* chalcopyrite MgSiAs<sub>2</sub> (I-42d): r2SCAN lattice constant a 5.911 Å, unit cell dimension c 10.70 Å, volumetric mass density 3.593 g/cm³, average nearest-neighbor distance 2.424 Å, d<sub>min</sub>(As–first shell) 2.360 Å, longest center-to-vertex distance in the As coordination polyhedron 2.614 Å [measured: a = 5.908, c = 10.6 Å]
* BaMg<sub>2</sub>O<sub>3</sub> (Immm): HSE06 lattice constant a 3.577 Å, unit-cell parameter b 4.173 Å, unit cell dimension c 10.59 Å, volumetric mass density 4.917 g/cm³, average nearest-neighbor distance 2.151 Å